Mg2FeGa3 (space group P63/mmc), (10-10) surface, 4.5 Å film / HSE03 / computed bandgap energy 0.00 eV
Cu3Ni, thin film exposing the (001) face, about 13 Å thick ({10-10} on the underlying hexagonal axes), with In for the outermost Cu / HSEsol / computed bandgap energy 0.00 eV
Ni3Cs2Te4(110) surface (space group #69), 5.7 Å film / GGA-PBEsol / computed bandgap energy 0.00 eV
ordered ZrSi0.5Ge0.5O4 (space group #119) / GGA-PBEsol / computed bandgap energy 4.68 eV
VNiGe (space group P21/m), (001) surface, 13.4 Å film / HSE / computed bandgap energy 0.00 eV
InCdLiTe2Se (space group #1) / HSE / computed bandgap energy 1.99 eV
Sn3PtIr2La3 (space group #189) / v2-sregTM / computed bandgap energy 0.00 eV
LuB2C (space group #55) / GGA-PBEsol / computed bandgap energy 0.00 eV
KGeF3 (space group P21/m) / HSE / computed bandgap energy 5.21 eV
Zr2Sr2Sb2OF2(100) surface (space group #139), 6.5 Å film / HSE / computed bandgap energy 0.00 eV
Fe2Ge, thin film exposing the (10-10) face, about 11 Å thick, with Ni for the outermost Fe / HSE / computed bandgap energy 0.00 eV
PdSrSb(11-20) surface (space group #194), 4.5 Å film / HISS / computed bandgap energy 0.00 eV
Al2GeS(110) surface (space group #122), 3.9 Å film / HSE / computed bandgap energy 2.03 eV
Al3RaBa2Si3H3 (space group #146) / SCAN0 / computed bandgap energy 1.99 eV
Rh4RuHf5, thin film exposing the (110) face, about 9 Å thick, with Cu for the outermost Rh / HSE / computed bandgap energy 0.00 eV
ZnIn4P4S (space group R3m), (11-20) surface, 4.1 Å film / HSE12s / computed bandgap energy 2.39 eV
Ga3NPSb(010) surface (space group #8), 3.7 Å film / HSE / computed bandgap energy 2.47 eV
Bi2Mg(001) surface (space group #12), 8.6 Å film / vdW-DF3-opt2 / computed bandgap energy 0.00 eV
rhombohedral potassium niobate (space group #160) / mBJ / computed bandgap energy 3.33 eV
RuTa4(110) surface (space group #87), 10.2 Å film / HSE / computed bandgap energy 0.00 eV
ordered YTe0.5Se0.5 (space group #194) / GGA-PBEsol / computed bandgap energy 0.00 eV
Sn3Co2Y3(010) surface (space group #12), 10.8 Å film / HSE12s / computed bandgap energy 0.00 eV
Cs2SeCl6 (cesium hexachloroselenate) (space group #225), (110) face, 14.5 Å film / HSE12s / computed bandgap energy 3.57 eV
Mn3Zr3Ge2Si(10-10) surface (space group #189), 17.0 Å film / HSEsol / computed bandgap energy 0.00 eV
Bi3La4Mg4SbO2 (space group #38) / HSE / computed bandgap energy 0.00 eV
Ga4V2Hf (space group #139) / HSE / computed bandgap energy 0.00 eV [expt.: band gap = 0 eV (a metal, no gap)]
Fr2AsOF5(100) surface (space group #107), 6.4 Å film / TASK / computed bandgap energy 5.37 eV
TaZrHfS6 (space group #8), two-dimensional (2D) nanosheet, 2 layers / rev-vdW-DF2 / computed bandgap energy 0.00 eV
Ag2HgI4 (silver tetraiodomercurate) (space group #121) / HSE12s / computed bandgap energy 2.44 eV [expt.: Ag2HgI4 (I-4): band gap = 2.45 eV (nanostructure, diffuse reflectance)]
MoNb2Hf(110) surface (space group #123), 9.1 Å film / r²SCAN / computed bandgap energy 0.00 eV
GaLiK2As2(110) surface (space group #64), 4.8 Å film / GGA-PBEsol / computed bandgap energy 0.98 eV
Ga2Au3Y(100) surface (space group #12), 22.9 Å film / TM / computed bandgap energy 0.00 eV